Calculated properties

monoclinic ordered Cd0.2Hg0.4Zn0.4Te (No. 5), (100) surface plane, d_slab = 10.0 Å by HSE06 → electron affinity χ 3.84 eV
trigonal Fe3CrSb4 (No. 164), Bi incorporated on the Sb sublattice (next to 3 Cr and 3 Fe), 1 of 16 replaced by PET-OMat-S (machine-learned potential) → substitution energy E_sub 0.76 eV
hexagonal AlZr6As2 (No. 189) by PET-OMat-S (machine-learned potential) → C44 63.11 GPa, Hill-averaged Poisson ratio 0.303, polycrystalline longitudinal elastic wave velocity vl 5.275 km s⁻¹, S-wave velocity of the polycrystalline material 2.806 km s⁻¹, elastic Debye temperature θD 341.4 K
rhombohedral CuBa (No. 166), (11-20) surface plane, d_slab = 4.4 Å by r2SCAN+SOC → vacuum work function 2.45 eV [lab value: CuBa (P63/mmc): work function = 2.5 eV]